Calculated properties

At the DFT-PBEsol level, rhombohedral LaAlO3 [R-3c] (at 6 GPa) shows a calculated band gap of 3.90 eV. Measurements on LaAlO3 (perovskite, R-3c) at ambient pressure find a band gap of 5.6 eV. According to DFT-PBE, TiSnBa2O6 [#123] (using the Pb2SnTiO6 cell parameters) has a mean distance to the nearest neighbour of 2.163 Å and a mean distance from the Ba site to its 12 nearest neighbours of 2.859 Å. According to PET-OMat-S (machine-learned potential), Sb2FeGaO6 [#146] ((0001) in-plane biaxial strain of -2%) has a volume of 12.9 Å³/atom. At the DFT-PBEsol level, beta-Co shows a volume of 10.4 Å³/atom. When it is measured, the volume is 11.13 Å³/atom (diffraction). According to SevenNet-l3i5 (machine-learned potential), Al2YLaO6 [#121] (ε_[001] = +1%, uniaxial) has an energy relative to the unstrained cell of 0.813 meV/atom and a uniaxial stress, positive in tension of 2.418 GPa. According to PET-MAD-S 1.6 (machine-learned potential), MoWAl2 [#12] ((001) in-plane biaxial strain of +2%) has a volume of 15.6 Å³/atom. According to SevenNet-0 (machine-learned potential), TaRuBa2O6 [#123] ((001) in-plane biaxial strain of +3.6%) has a volume of 14.5 Å³/atom. At the DFT-PBE level, a 2D sheet of Ge2AsP (remark: doubtful) shows an ionization energy of 5.35 eV. At the DFT-PBEsol level, rock-salt InP shows a bulk modulus of 85 GPa. In the lab, it shows a bulk modulus of 130 GPa (6-coordinate, high-pressure phase). At the r²SCAN+rVV10 level, ScTi6Nb [P-6m2] (remark: doubtful: it includes the strain energy of another functional's geometry) shows a formation energy of 0.06 eV/atom. According to r²SCAN+D3(BJ)-ATM, Al2LuLaO6 [#123] has a mean electron effective mass of 0.52 m_e. At the DFT-PBEsol level, double perovskite InAgCs2F6 (ε_[001] = +1.5%, uniaxial) shows an energy relative to the unstrained cell of 0.772 meV/atom and a uniaxial stress, positive in tension of 0.536 GPa. At the PET-OMat-S (machine-learned potential) level, InLiTe2 [#122] (using the LiGaTe2 cell parameters) shows a shear modulus (Hill average) of 10.07 GPa, a Young's modulus (Hill average) of 27.61 GPa, an elastic constant C11 of 44.20 GPa, an elastic constant C12 of 30.10 GPa, an elastic constant C13 of 32.38 GPa and an elastic constant C33 of 43.96 GPa. At the SCAN level, HfSrCO [#156] shows a mean electron effective mass of 0.44 m_e. According to DFT-PBEsol, Li2S3 [#36] (remark: without LO-TO splitting) has a highest zone-center phonon frequency of 469 cm-1. At the WC level, ZnGeCl6 [#148] shows a hole mass (harmonic mean over directions) of 0.918 m_e. At the SevenNet-0 (machine-learned potential) level, Sn6O [#162] shows an elastic constant C44 of 11.00 GPa. At the DFT-PBE level, Al2InAs3 [#156] (using the InAl2P3 cell parameters) shows a mean distance to the nearest neighbour of 2.414 Å and a mean distance from the As site to its 4 nearest neighbours of 2.451 Å. At the PBEsol0 level, AlSc2N3 [#164] (ε_[0001] = +0.8%, uniaxial) shows a calculated band gap of 2.09 eV. According to DFT-PBE, NbTaAl2O8 [#12] has a hole mass (harmonic mean over directions) of 1.699 m_e. At the PBE+D3 level, Ca4SbAs [#107] shows a formation energy of -0.95 eV/atom. At the DFT (LDA) level, Bi3SbTe6 [#160] shows a formation energy of -0.20 eV/atom. According to PBE+D3(BJ), Ga4TeSe2S [#156] has a formation energy of -0.50 eV/atom. According to DFT-PBE, Co5NbTa2Ti2 [#123] ((110) in-plane biaxial strain of -3%) has a volume of 13.5 Å³/atom. At the DFT-PBEsol level, TiCo4Al8 [I4/mmm] shows a volume of 13.3 Å³/atom. At the DFT-PBEsol level, WLiKCl6 [#216] shows a volume of 24.1 Å³/atom. According to DFT-PBE, Ag4LaLiGe4 [#99] has a density of states within about 0.2 eV of the Fermi level of 0.433 states/eV per atom. At the DFT (LDA) level, Cd2Ni3Co3C2 [#99] shows a formation energy of -0.03 eV/atom. At the RPBE level, TlKI2 [#164] shows an elastic constant C13 of 7.28 GPa, an elastic constant C33 of 19.42 GPa, an elastic constant C44 of 6.06 GPa, a Poisson's ratio (Hill average) of 0.307, a longitudinal speed of sound in a polycrystal of 2.030 km/s and a transverse speed of sound in a polycrystal of 1.071 km/s. At the DFT-PBEsol level, TiHfSr2O6 [#12] shows a volume of 12.6 Å³/atom. At the PET-OMat-S (machine-learned potential) level, delta-SnAu [#194] ((10-10) in-plane biaxial strain of +3%, no out-of-plane cell relaxation) shows an energy relative to the unstrained cell of 18.33 meV/atom and a mean in-plane stress, positive in tension of 3.816 GPa. At the SevenNet-l3i5+D3(BJ) (machine-learned potential) level, AlGaAs2 [#1] (ordered Cm structure) shows a volume of 22.9 Å³/atom.